| crystal | symmetry | functional | result | measured |
|---|---|---|---|---|
| YCl3 (yttrium chloride) | C2/m, #12 | vdW-DF-cx | lattice constant a 6.819 Å; lattice constant b 11.843 Å; lattice constant c 6.506 Å; cell angle β 110.27 degrees | a = 6.92, b = 11.94, c = 6.44 Å (diffraction, on the paper's own axes) |
| orthorhombic dimolybdenum carbide | - | revTPSS | lattice constant a 4.727 Å; lattice constant b 6.018 Å; lattice constant c 5.183 Å | a = 4.731 Å (powder XRD, on the paper's own axes) |
| CaC2-type lutetium dicarbide | I4/mmm, #139 | LAK | lattice constant a 3.596 Å; lattice constant c 6.081 Å | a = 3.563, c = 5.964 Å (diffraction) |
| SnVRh2 | I4/mmm, #139 | PBEsol | lattice constant a 4.018 Å; lattice constant c 7.333 Å | a = 4.062, c = 7.291 Å (diffraction) |
| CsLiSO4 (cesium lithium sulfate) | Pnma, #62 | PBE0 | lattice constant a 8.839 Å; lattice constant b 5.471 Å; lattice constant c 9.589 Å | a = 8.809, b = 5.449, c = 9.444 Å (diffraction, on the paper's own axes) |
| Pr3Ga3Ge2O10S3 | P-62c | r2SCAN0 | lattice constant a 10.050 Å; lattice constant c 7.393 Å | - |
| YAlO3 (yttrium orthoaluminate) | Pnma, #62 | HSE06 | lattice constant a 5.328 Å; lattice constant b 7.360 Å; lattice constant c 5.166 Å | a = 3.68 Å (perovskite, pseudocubic one-formula cell, on the paper's own axes) |
| α-bismuth ferrite | - | rVV10 | lattice constant a 5.641 Å; lattice constant c 13.928 Å | a = 5.588, c = 13.867 Å (trigonal) |